Computed values

| Compound | Space group | System | Functional | Remark | Result | experiment |
|---|---|---|---|---|---|---|
| LaTaN2O | Fmmm | C substituting for N (C_N) (6-fold site), 1/12 substitution | DFT-r2SCAN | doubtful: it includes the strain energy of another functional's geometry | substitution energy 3.66 eV | - |
| ordered Mg0.6Zn0.4O | C2/m | - | MACE-MPA-0 (machine-learned potential) | without LO-TO splitting | highest zone-center phonon frequency 535 cm-1 | - |
| lutetium sesquioxide | R-3c | - | DFT-PBEsol | - | hole mass (harmonic mean over directions) 1.386 m_e; highest zone-centre vibration of the computed cell 602.8 cm⁻¹ | - |
| ordered HfTe1.75S0.25 | - | sheet | DFT-r2SCAN | doubtful: the cell and its end members may not have kept one structure | energy of mixing from HfS2 and HfTe2 as such sheets 4.211 meV/atom | - |
| Ta5NbN3 | Cm | O substituting for N (O_N) (site 2 of 2), 1/9 substitution | DFT-r2SCAN | - | density of states within about 0.4 eV of the Fermi level 0.387 states/eV per atom | - |
| LiAsSe2 | C2/m | - | MACE-MPA-0 (machine-learned potential) | without LO-TO splitting | highest zone-center phonon frequency 259 cm-1 | - |
| Al3P2As | P3m1 | neutral Al vacancy (V_Al) (next to 4 P), supercell of 24 atoms | PBE0 | doubtful: the moment doesn't fit the electron count, so bands are partly filled on this k-mesh | calculated widest gap near the Fermi level 1.061 eV; calculated gap between filled and empty levels 0.000 eV; net spin moment of the cell 1.5 μB; largest spin moment on one atom 0.303 μB | - |
| ScInGa2O6 | P-3m1 | (10-10) slab, 11.5 Å thick | DFT-PBE | - | calculated smallest direct gap 1.990 eV | - |
| In2Ga3AlAs3P3 | Cm | - | rSCAN | - | hole mass (harmonic mean over directions) 0.221 m_e | - |
| KNaTe | Pnma | (001) slab, 4.6 Å thick | DFT-r2SCAN | - | surface energy 0.26 J/m2 | - |
| NiFe | P-6m2 | - | DFT-r2SCAN | - | net magnetic moment 1.68 μB/atom | NiFe (alloy, Fm-3m): saturation moment per atom 1.64 μB (magnetic induction) |
| RuIr6 | C2/m | neutral Ir vacancy (V_Ir) (next to 10 Ir and 2 Ru), supercell of 28 atoms | DFT-PBEsol | - | density of states within about 0.4 eV of the Fermi level 0.953 states/eV per atom | - |